DFT results

[r2SCAN+rVV10] ordered W₀.₅Mo₀.₅SSe [#187]: theoretical widest DOS gap near the Fermi level EF = 0.917 eV, theoretical HOMO-LUMO energy gap ΔEHL = 0.917 eV [measured: W0.5Mo0.5SSe (alloy, P63/mmc): optical gap 1.74 eV (nanostructure, UV-Vis absorbance)]
[HSE06+D4] 2H-carborundum [#186]: theoretical widest DOS gap near the Fermi level EF = 3.186 eV, theoretical HOMO-LUMO energy gap ΔEHL = 3.186 eV [measured: band gap 3.3 eV (2H, indirect)]
[HSEsol] ordered W₀.₅Mo₀.₅S₀.₅Te₁.₅ [#156]: theoretical widest DOS gap near the Fermi level EF = 0.650 eV, theoretical HOMO-LUMO energy gap ΔEHL = 0.650 eV
[PBEsol] barium metatitanate (BaTiO₃) [#25], neutral Ba vacancy (V(Ba)), +1.5% biaxial strain in the (100) plane, 30-atom supercell (remark: doubtful: the moment doesn't fit the electron count, so bands are partly filled on this k-mesh): theoretical widest DOS gap near the Fermi level EF = 2.012 eV, theoretical HOMO-LUMO energy gap ΔEHL = 0.000 eV [measured: undoped BaTiO3 (perovskite, P4mm): band gap 3.3 eV (approximate)]